{"compound": "face-centered cubic Ir", "system": "-1.5% biaxial strain in the (001) plane", "method": "DFT-r2SCAN", "DOS near E_F (about ±0.2 eV) [states/eV per atom]": 0.845, "average electron speed at the Fermi level [10⁵ m/s]": 8.476, "unscreened plasma energy averaged over polarisation directions [eV]": 11.05, "in-plane Drude plasma frequency [eV]": 10.96, "bare c-axis plasma frequency ω_p,c [eV]": 11.21, "direction-averaged ρλ [10⁻¹⁶ Ω m²]": 3.653, "experiment": "Ir (Fm-3m): product of resistivity and mean free path = 3.8 10⁻¹⁶ Ω m² (film, 295 K, by Fuchs' model, Fuchs-Sondheimer fit of resistivity against thickness)"}
{"compound": "ZrHfN₂", "space_group": "No. 129", "method": "DFT-PBEsol", "DOS near E_F (about ±0.2 eV) [states/eV per atom]": 0.300, "VRH shear modulus G [GPa]": 166.0, "Young's modulus (Voigt–Reuss–Hill average) [GPa]": 415.0, "second-order elastic constant C11 [GPa]": 485.8, "second-order elastic constant C12 [GPa]": 223.3, "second-order elastic constant C13 [GPa]": 115.8}
{"compound": "AlRh", "space_group": "No. 194", "method": "DFT-PBEsol", "DOS near E_F (about ±0.2 eV) [states/eV per atom]": 0.664, "average electron speed at the Fermi level [10⁵ m/s]": 5.098, "VRH shear modulus G [GPa]": 75.10, "Young's modulus (Voigt–Reuss–Hill average) [GPa]": 198.9, "second-order elastic constant C11 [GPa]": 278.8, "second-order elastic constant C12 [GPa]": 102.1}
{"compound": "Mo", "space_group": "No. 229", "method": "AM05", "DOS near E_F (about ±0.2 eV) [states/eV per atom]": 0.615, "average electron speed at the Fermi level [10⁵ m/s]": 8.021, "unscreened plasma energy averaged over polarisation directions [eV]": 8.846, "direction-averaged ρλ [10⁻¹⁶ Ω m²]": 5.875, "experiment": "plasma energy = 7.5 eV; Mo (Im-3m): product of resistivity and mean free path = 6.2 10⁻¹⁶ Ω m² (film, 295 K, by Fuchs' model, Fuchs-Sondheimer fit of resistivity against thickness)"}
{"compound": "B2 ScZn", "space_group": "Pm-3m", "method": "DFT (LDA)", "DOS near E_F (about ±0.2 eV) [states/eV per atom]": 0.995, "average electron speed at the Fermi level [10⁵ m/s]": 3.195}
{"compound": "Al", "space_group": "No. 225", "system": "+0.5% uniaxial strain along [110]", "method": "DFT-r2SCAN", "DOS near E_F (about ±0.2 eV) [states/eV per atom]": 0.350, "average electron speed at the Fermi level [10⁵ m/s]": 15.41, "unscreened plasma energy averaged over polarisation directions [eV]": 12.37, "direction-averaged ρλ [10⁻¹⁶ Ω m²]": 5.309, "strain energy [meV atom⁻¹]": 0.273, "σ (uniaxial, tension positive) [GPa]": 0.833, "experiment": "unstrained Al (Fm-3m): plasma energy = 14.8 eV, product of resistivity and mean free path = 7.6 10⁻¹⁶ Ω m² (single crystal, by Fuchs' model, residual resistivity against thickness)"}
{"compound": "Ge-I", "system": "-0.75% biaxial strain in the (001) plane", "method": "DFT-PBEsol", "remark": "doubtful", "DOS near E_F (about ±0.2 eV) [states/eV per atom]": 0.017}
{"compound": "GaRuLa", "space_group": "No. 129", "system": "on the lattice of LaRuSi", "method": "DFT-PBE", "DOS near E_F (about ±0.2 eV) [states/eV per atom]": 0.869}
{"compound": "Nb2MoCN2", "space_group": "P-6m2", "method": "DFT-r2SCAN", "DOS near E_F (about ±0.2 eV) [states/eV per atom]": 0.291, "unscreened plasma energy averaged over polarisation directions [eV]": 2.651, "in-plane Drude plasma frequency [eV]": 3.160, "bare c-axis plasma frequency ω_p,c [eV]": 1.057, "direction-averaged ρλ [10⁻¹⁶ Ω m²]": 23.46, "ρ_0λ within the basal plane [10⁻¹⁶ Ω m²]": 16.51}
{"compound": "IrPt", "space_group": "P-6m2", "method": "BLYP", "DOS near E_F (about ±0.2 eV) [states/eV per atom]": 1.683, "average electron speed at the Fermi level [10⁵ m/s]": 3.386, "unscreened plasma energy averaged over polarisation directions [eV]": 7.208, "in-plane Drude plasma frequency [eV]": 7.222, "bare c-axis plasma frequency ω_p,c [eV]": 7.181, "direction-averaged ρλ [10⁻¹⁶ Ω m²]": 4.585}
{"compound": "Mo₂NbTi", "space_group": "No. 10", "method": "DFT-PBEsol", "DOS near E_F (about ±0.2 eV) [states/eV per atom]": 1.142, "average electron speed at the Fermi level [10⁵ m/s]": 3.919, "VRH shear modulus G [GPa]": 57.32, "Young's modulus (Voigt–Reuss–Hill average) [GPa]": 157.5, "unscreened plasma energy averaged over polarisation directions [eV]": 6.705, "direction-averaged ρλ [10⁻¹⁶ Ω m²]": 5.889}
{"compound": "AlCuAgTi", "space_group": "No. 99", "method": "DFT-PBE", "DOS near E_F (about ±0.2 eV) [states/eV per atom]": 0.687, "average electron speed at the Fermi level [10⁵ m/s]": 3.631}